DFT results

- ZrAlB₄ (Pmmm), (001) biaxial strain, ε = +1%: DFT (PBE) lowest zone-center optical phonon frequency (negative if imaginary) 133.2 cm-1
- kagome LuMn6Sn6 (P6/mmm), no spin: DFT (PBEsol) (remark: doubtful: it includes the strain energy of another functional's geometry) energy difference ΔE with respect to the ferromagnetically initialised state 448.1 meV per Mn atom
- LiBiSe₃ (R3̄c): DFT (PBEsol) formation energy from the elements -0.3 eV per atom
- NaNbO₃ (R3m): DFT (PBEsol) V/N 12 Å^3/atom [measured: NaNbO3 (Pbcm): volume = 11.89 Å³/atom (diffraction)]